Calculated properties

At the r2SCAN meta-GGA level, Ti5Fe4Au (P4/mmm) shows an enthalpy of formation of -0.25 eV/atom.
According to DFT (PBEsol), ordered Mg0.25Cd0.75O (Cmmm) (Imma order) has an enthalpy of formation of -1.44 eV/atom.
In experiments on LaSb (Fm-3m), the formation enthalpy is -261.1 kJ/mol (300 K, direct-reaction isoperibol calorimetry). At the DFT-LDA level, NaCl-type LaSb shows an enthalpy of formation of -1.29 eV/atom.
In the lab, NiSe2 (Pa-3) shows a formation enthalpy of -108.78 kJ/mol. At the rVV10 level, NiSe2 (P6_3/mmc) shows an enthalpy of formation of -0.09 eV/atom.
According to r2SCAN meta-GGA, BePbPSb (Cc) has an enthalpy of formation of -0.01 eV/atom.
According to PET-OMat-S (machine-learned potential), Ca2PdRh3Ge2P2 (C2) has an enthalpy of formation of -0.86 eV/atom.
According to RPA@PBEsol, ScPtAg2 (P4/mmm) (remark: doubtful: it includes the strain energy of another functional's geometry) has an enthalpy of formation of -0.45 eV/atom.
According to r2SCAN meta-GGA, BaAgF6 (R-3m) has an enthalpy of formation of -2.24 eV/atom.